{"formula": "chromium monoarsenide", "sg": "Pnma, #62", "xc": "HSE06+D3", "aggregate shear modulus [GPa]": 72.0, "polycrystalline Young's modulus E [GPa]": 179, "orientation-averaged Poisson's ratio": 0.239, "second-order elastic constant C11 [GPa]": 195, "second-order elastic constant C12 [GPa]": 86.4, "second-order elastic constant C13 [GPa]": 78.3}
{"formula": "cubic perovskite potassium magnesium trifluoride", "xc": "DFT-LDA", "aggregate shear modulus [GPa]": 53.7, "polycrystalline Young's modulus E [GPa]": 133, "orientation-averaged Poisson's ratio": 0.242, "second-order elastic constant C11 [GPa]": 167, "second-order elastic constant C12 [GPa]": 45.8, "second-order elastic constant C13 [GPa]": 45.8, "lab value": "shear modulus 48.8 GPa, Poisson's ratio 0.234 (cubic perovskite, 298 K, Hill average of single-crystal elastic constants, ultrasonic pulse), C11 138.5 GPa (298 K, ultrasonic pulse superposition), C12 44.1 GPa (298 K, ultrasonic pulse superposition)"}
{"formula": "mullite-type AlBO4Pb", "xc": "DFT (PBEsol)", "aggregate shear modulus [GPa]": 46.8, "polycrystalline Young's modulus E [GPa]": 117, "orientation-averaged Poisson's ratio": 0.252, "second-order elastic constant C11 [GPa]": 76.7, "second-order elastic constant C12 [GPa]": 34.2, "second-order elastic constant C13 [GPa]": 82.3}
{"formula": "β-brass (CuZn)", "sg": "Pm-3m", "xc": "revPBE+D3", "aggregate shear modulus [GPa]": 44.1, "polycrystalline Young's modulus E [GPa]": 120, "orientation-averaged Poisson's ratio": 0.362, "second-order elastic constant C11 [GPa]": 154, "second-order elastic constant C12 [GPa]": 140, "second-order elastic constant C13 [GPa]": 140, "lab value": "shear modulus 36.9 GPa (298 K, Hill average of single-crystal elastic constants, ultrasonic), Poisson's ratio 0.356 (298 K, adiabatic, Hill average of single-crystal elastic constants, ultrasonic), C11 129.1 GPa (experiment), C12 109.7 GPa (single crystal); CuZn (bcc): Young's modulus 98.067 GPa (polycrystal)"}
{"formula": "AlB2-type chromium diboride", "xc": "vdW-DF3-opt2", "aggregate shear modulus [GPa]": 193, "polycrystalline Young's modulus E [GPa]": 467, "orientation-averaged Poisson's ratio": 0.208, "second-order elastic constant C11 [GPa]": 620, "second-order elastic constant C12 [GPa]": 145, "second-order elastic constant C13 [GPa]": 114, "lab value": "shear modulus 175 GPa (single crystal, 300 K, rectangular parallelepiped resonance), Young's modulus 540 GPa, Poisson's ratio 0.207 (300 K, Hill average of measured elastic constants), C11 583.7 GPa (single crystal, 300 K, rectangular parallelepiped resonance), C12 117.3 GPa (single crystal, 300 K, rectangular parallelepiped resonance), C13 119.7 GPa (single crystal, 300 K, rectangular parallelepiped resonance)"}
{"formula": "Ti3GeC2", "sg": "P63/mmc", "xc": "SCAN", "aggregate shear modulus [GPa]": 141, "polycrystalline Young's modulus E [GPa]": 339, "orientation-averaged Poisson's ratio": 0.204, "second-order elastic constant C11 [GPa]": 384, "second-order elastic constant C12 [GPa]": 98.1, "second-order elastic constant C13 [GPa]": 100, "lab value": "shear modulus 142 GPa, Young's modulus 347 GPa (polycrystal, 298 K, resonant ultrasound spectroscopy), Poisson's ratio 0.19"}
{"formula": "rock-salt ZrN", "sg": "Fm-3m", "xc": "r2SCAN+D3", "aggregate shear modulus [GPa]": 161, "polycrystalline Young's modulus E [GPa]": 403, "orientation-averaged Poisson's ratio": 0.252, "second-order elastic constant C11 [GPa]": 577, "second-order elastic constant C12 [GPa]": 118, "second-order elastic constant C13 [GPa]": 118, "lab value": "shear modulus 159 GPa (NaCl type), Young's modulus 510 GPa (fcc), Poisson's ratio 0.25, C11 471 GPa (rock salt), C12 88 GPa (295 K, neutron scattering)"}
{"formula": "Ni3Sn4", "sg": "C2/m, #12", "xc": "HSEsol", "aggregate shear modulus [GPa]": 60.2, "polycrystalline Young's modulus E [GPa]": 156, "orientation-averaged Poisson's ratio": 0.294, "second-order elastic constant C11 [GPa]": 224, "second-order elastic constant C12 [GPa]": 87.4, "second-order elastic constant C13 [GPa]": 74.1, "lab value": "shear modulus 50 GPa (293 K, from Young's modulus and Poisson's ratio measured in compression), Young's modulus 133.3 GPa (298 K), Poisson's ratio 0.33 (298 K)"}
{"formula": "skutterudite cobalt triphosphide", "xc": "vdW-DF2", "aggregate shear modulus [GPa]": 101, "polycrystalline Young's modulus E [GPa]": 231, "orientation-averaged Poisson's ratio": 0.148, "second-order elastic constant C11 [GPa]": 252, "second-order elastic constant C12 [GPa]": 38.1, "second-order elastic constant C13 [GPa]": 38.1}
{"formula": "andradite (Ca3Fe2O12Si3)", "xc": "RPBE", "aggregate shear modulus [GPa]": 69.3, "polycrystalline Young's modulus E [GPa]": 175, "orientation-averaged Poisson's ratio": 0.262, "second-order elastic constant C11 [GPa]": 219, "second-order elastic constant C12 [GPa]": 74.4, "second-order elastic constant C13 [GPa]": 74.4, "lab value": "shear modulus 90 GPa (andradite garnet), C11 289 GPa (andradite, garnet, single crystal, 298 K, 96 mol% andradite), C12 92 GPa (andradite, garnet, single crystal, 298 K, 96 mol% andradite)"}
{"formula": "dimorphite (As4S3)", "sg": "Pnma", "xc": "r2SCAN+D4", "aggregate shear modulus [GPa]": 5.42, "polycrystalline Young's modulus E [GPa]": 13.8, "orientation-averaged Poisson's ratio": 0.271, "second-order elastic constant C11 [GPa]": 17.5, "second-order elastic constant C12 [GPa]": 7.2, "second-order elastic constant C13 [GPa]": 6.7}
{"formula": "rhenium tetraboride", "sg": "P63/mmc, #194", "xc": "MS2", "aggregate shear modulus [GPa]": 210, "polycrystalline Young's modulus E [GPa]": 519, "orientation-averaged Poisson's ratio": 0.238, "second-order elastic constant C11 [GPa]": 604, "second-order elastic constant C12 [GPa]": 139, "second-order elastic constant C13 [GPa]": 127}
{"formula": "manganese(II) metasilicate clinopyroxene", "xc": "HSE06+D3", "remark": "D3 may have made this false; near a switch in D3", "aggregate shear modulus [GPa]": 52.3, "polycrystalline Young's modulus E [GPa]": 133, "orientation-averaged Poisson's ratio": 0.274, "second-order elastic constant C11 [GPa]": 220, "second-order elastic constant C12 [GPa]": 98.2, "second-order elastic constant C13 [GPa]": 87.8}
{"formula": "lithium metagermanate", "sg": "Cmc21, #36", "xc": "BEEF-vdW", "aggregate shear modulus [GPa]": 44.0, "polycrystalline Young's modulus E [GPa]": 109, "orientation-averaged Poisson's ratio": 0.240, "second-order elastic constant C11 [GPa]": 130, "second-order elastic constant C12 [GPa]": 41.4, "second-order elastic constant C13 [GPa]": 41.7}
{"formula": "CuMnO2", "sg": "C2/m, #12", "xc": "vdW-DF-cx", "aggregate shear modulus [GPa]": 40.1, "polycrystalline Young's modulus E [GPa]": 108, "orientation-averaged Poisson's ratio": 0.349, "second-order elastic constant C11 [GPa]": 116, "second-order elastic constant C12 [GPa]": 56.6, "second-order elastic constant C13 [GPa]": 88.6}
{"formula": "YAlO3", "sg": "Pnma", "xc": "vdW-DF2", "aggregate shear modulus [GPa]": 108, "polycrystalline Young's modulus E [GPa]": 269, "orientation-averaged Poisson's ratio": 0.250, "second-order elastic constant C11 [GPa]": 284, "second-order elastic constant C12 [GPa]": 124, "second-order elastic constant C13 [GPa]": 100}
{"formula": "zinc-blende ZnS", "xc": "r2SCANh", "aggregate shear modulus [GPa]": 36.0, "polycrystalline Young's modulus E [GPa]": 93.8, "orientation-averaged Poisson's ratio": 0.303, "second-order elastic constant C11 [GPa]": 108, "second-order elastic constant C12 [GPa]": 64.9, "second-order elastic constant C13 [GPa]": 64.9, "lab value": "shear modulus 31.5 GPa (sphalerite, 298 K), Young's modulus 74.5 GPa (Cleartran grade), Poisson's ratio 0.28 (Cleartran grade), C11 100 GPa (sphalerite, single crystal, 298 K), C12 65.34 GPa (cubic, single crystal, 298 K, constant E)"}
{"formula": "åkermanite (dicalcium magnesium disilicate)", "xc": "vdW-DF-cx", "aggregate shear modulus [GPa]": 37.7, "polycrystalline Young's modulus E [GPa]": 99.5, "orientation-averaged Poisson's ratio": 0.318, "second-order elastic constant C11 [GPa]": 147, "second-order elastic constant C12 [GPa]": 84.5, "second-order elastic constant C13 [GPa]": 51.0, "lab value": "C11 175 GPa (295 K, piezoelectric resonance), C13 66 GPa (295 K, piezoelectric resonance)"}
{"formula": "fcc metallic lead", "xc": "r2SCAN meta-GGA", "aggregate shear modulus [GPa]": 10.8, "polycrystalline Young's modulus E [GPa]": 29.9, "orientation-averaged Poisson's ratio": 0.388, "second-order elastic constant C11 [GPa]": 51.5, "second-order elastic constant C12 [GPa]": 40.8, "second-order elastic constant C13 [GPa]": 40.8, "lab value": "shear modulus 5.4 GPa (approximate), Young's modulus 16 GPa (fcc, 298 K), Poisson's ratio 0.44 (polycrystal, 295 K), C11 49.66 GPa (fcc, single crystal, 296 K), C12 39.2 GPa (fcc)"}
{"formula": "calcite-type magnesium carbonate", "xc": "optB86b-vdW", "aggregate shear modulus [GPa]": 68.0, "polycrystalline Young's modulus E [GPa]": 169, "orientation-averaged Poisson's ratio": 0.246, "second-order elastic constant C11 [GPa]": 255, "second-order elastic constant C12 [GPa]": 72.5, "second-order elastic constant C13 [GPa]": 57.4, "lab value": "shear modulus 67.93 GPa (calcite type, 298 K, Hill average of single-crystal stiffnesses, ultrasonic pulse), Young's modulus 169.7 GPa (magnesite), Poisson's ratio 0.25, C11 259 GPa (magnesite), C12 82.9 GPa (Brillouin spectroscopy), C13 58.8 GPa (magnesite, 298 K)"}
{"formula": "smithsonite (zinc(II) carbonate)", "sg": "R-3c, #167", "xc": "B3LYP", "aggregate shear modulus [GPa]": 50.4, "polycrystalline Young's modulus E [GPa]": 133, "orientation-averaged Poisson's ratio": 0.316, "second-order elastic constant C11 [GPa]": 236, "second-order elastic constant C12 [GPa]": 111, "second-order elastic constant C13 [GPa]": 70.4}
{"formula": "NaCl-type yttrium monosulphide", "xc": "SCAN", "aggregate shear modulus [GPa]": 47.3, "polycrystalline Young's modulus E [GPa]": 123, "orientation-averaged Poisson's ratio": 0.297, "second-order elastic constant C11 [GPa]": 244, "second-order elastic constant C12 [GPa]": 29.3, "second-order elastic constant C13 [GPa]": 29.3, "lab value": "shear modulus 48.9 GPa (from the elastic constants, on a single crystal), Young's modulus 125.5 GPa (single crystal, isotropic average of ultrasonic single-crystal elastic constants), Poisson's ratio 0.284 (single crystal, isotropic average of ultrasonic single-crystal elastic constants), C11 250 GPa, C12 20 GPa"}
{"formula": "crocoite (lead(II) chromate)", "xc": "BLYP", "aggregate shear modulus [GPa]": 12.5, "polycrystalline Young's modulus E [GPa]": 30.8, "orientation-averaged Poisson's ratio": 0.231, "second-order elastic constant C11 [GPa]": 74.5, "second-order elastic constant C12 [GPa]": 3.2, "second-order elastic constant C13 [GPa]": 18.3}
{"formula": "Ti5Si3", "sg": "P63/mcm", "xc": "HSE06+D3", "aggregate shear modulus [GPa]": 125, "polycrystalline Young's modulus E [GPa]": 304, "orientation-averaged Poisson's ratio": 0.211, "second-order elastic constant C11 [GPa]": 359, "second-order elastic constant C12 [GPa]": 136, "second-order elastic constant C13 [GPa]": 60.3, "lab value": "shear modulus 96 GPa (single crystal, Hill average of elastic constants measured by resonance), Young's modulus 225 GPa (Mn5Si3 type), Poisson's ratio 0.22 (hexagonal D88 (Mn5Si3 type), single crystal, derived from measured single-crystal elastic constants), C11 285 GPa (hexagonal Ti5Si3, 298 K), C12 106 GPa (single crystal, rectangular parallelepiped resonance), C13 53.4 GPa (single crystal, rectangular parallelepiped resonance)"}
{"formula": "zinc telluride", "xc": "DFT (PBEsol)", "aggregate shear modulus [GPa]": 24.1, "polycrystalline Young's modulus E [GPa]": 62.3, "orientation-averaged Poisson's ratio": 0.293, "second-order elastic constant C11 [GPa]": 71.2, "second-order elastic constant C12 [GPa]": 39.7, "second-order elastic constant C13 [GPa]": 39.7, "lab value": "shear modulus 23.4 GPa, Young's modulus 64 GPa (zincblende, isotropic polycrystal average), Poisson's ratio 0.3 (isotropic average of measured elastic constants), C11 71.3 GPa (300 K), C12 40.7 GPa (300 K)"}
{"formula": "K2NiF4-type SRO214", "xc": "r2SCAN+D3", "aggregate shear modulus [GPa]": 79.9, "polycrystalline Young's modulus E [GPa]": 204, "orientation-averaged Poisson's ratio": 0.275, "second-order elastic constant C11 [GPa]": 324, "second-order elastic constant C12 [GPa]": 64.2, "second-order elastic constant C13 [GPa]": 81.0, "lab value": "shear modulus 66.79 GPa (single crystal, 295 K), C11 232 GPa (single crystal, 300 K, resonant ultrasound spectroscopy), C12 106 GPa (single crystal, 300 K, resonant ultrasound spectroscopy), C13 71 GPa (300 K, resonant ultrasound spectroscopy)"}
{"formula": "lithium fluoride", "xc": "r2SCAN+D3", "aggregate shear modulus [GPa]": 62.2, "polycrystalline Young's modulus E [GPa]": 149, "orientation-averaged Poisson's ratio": 0.197, "second-order elastic constant C11 [GPa]": 152, "second-order elastic constant C12 [GPa]": 46.6, "second-order elastic constant C13 [GPa]": 46.6, "lab value": "shear modulus 48.5 GPa, Young's modulus 110 GPa, Poisson's ratio 0.215 (298 K, adiabatic, Hill average of single-crystal elastic constants, ultrasonic), C11 111.2 GPa (single crystal, 300 K), C12 42 GPa (single crystal, 300 K)"}
{"formula": "Na2Mg(CO3)2", "sg": "R-3", "xc": "DFT-LDA", "aggregate shear modulus [GPa]": 42.8, "polycrystalline Young's modulus E [GPa]": 110, "orientation-averaged Poisson's ratio": 0.284, "second-order elastic constant C11 [GPa]": 200, "second-order elastic constant C12 [GPa]": 57.2, "second-order elastic constant C13 [GPa]": 41.8}
{"formula": "brownmillerite-type Co2O5Sr2", "sg": "Ima2, #46", "xc": "optB86b-vdW", "aggregate shear modulus [GPa]": 49.9, "polycrystalline Young's modulus E [GPa]": 130, "orientation-averaged Poisson's ratio": 0.302, "second-order elastic constant C11 [GPa]": 162, "second-order elastic constant C12 [GPa]": 90.5, "second-order elastic constant C13 [GPa]": 84.4}
{"formula": "jamesonite FePb4S14Sb6", "xc": "r2SCAN0", "aggregate shear modulus [GPa]": 13.9, "polycrystalline Young's modulus E [GPa]": 35.5, "orientation-averaged Poisson's ratio": 0.280, "second-order elastic constant C11 [GPa]": 35.4, "second-order elastic constant C12 [GPa]": 15.5, "second-order elastic constant C13 [GPa]": 26.0}
{"formula": "ulexite (NaCaB5O6(OH)6·5H2O)", "xc": "DFT (PBEsol)", "aggregate shear modulus [GPa]": 22.8, "polycrystalline Young's modulus E [GPa]": 58.2, "orientation-averaged Poisson's ratio": 0.276, "second-order elastic constant C11 [GPa]": 88.8, "second-order elastic constant C12 [GPa]": 20.7, "second-order elastic constant C13 [GPa]": 23.1}
{"formula": "rock-salt europium(II) selenide", "xc": "r2SCAN+D3", "aggregate shear modulus [GPa]": 35.6, "polycrystalline Young's modulus E [GPa]": 86.0, "orientation-averaged Poisson's ratio": 0.207, "second-order elastic constant C11 [GPa]": 131, "second-order elastic constant C12 [GPa]": 8.0, "second-order elastic constant C13 [GPa]": 8.0, "lab value": "C11 116 GPa (cubic, 77 K), C12 12 GPa (cubic, 77 K)"}